First-principles data

Crystal  Space group  System  measured  Method  Result
GdVO4  P4/nbm  -  -  HSE06  calculated bandgap energy 3.70 eV
Rb$_2$SrSn$_2$S$_4$  C2/m, no. 12  +1% (001) biaxial strain  -  PET-OMAD-S (machine-learned potential)  mean atomic volume 29.9 Å³ per atom
CaAuAg$_3$  I4mm, no. 107  -  -  SOGGA  formation energy -0.18 eV atom⁻¹
carbon diselenide  Pa$\bar{3}$, no. 205  at a pressure of 3 GPa  -  LDA  orientationally averaged effective hole mass (harmonic average) 0.785 m_e
VNi7  P-6m2  -  -  LDA  DOS within ~0.2 eV of E$_F$ 1.472 states/eV per atom
silver gallium sulfide  P3m1, no. 156  uniaxially strained by +1.5% along [11$\bar{2}$0]  unstrained AgGaS2 (I-42d): volume = 21.30 Å³/atom (diffraction)  HSE06  mean atomic volume 19.1 Å³ per atom
Ba$_2$SrTi$_3$O$_9$  Amm2, no. 38  -4.5% (010) biaxial strain  -  PBEsol  maximum first-shell bond length around barium 2.923 Å; perpendicular strain ε$_⊥$ along the (010) normal 2.679 %
FeCoGa  P6$_3$/mmc, no. 194  -  -  LDA  DOS within ~0.2 eV of E$_F$ 0.763 states/eV per atom; spin polarization near the Fermi level -42.78 %; largest on-site spin moment 2.343 μ_B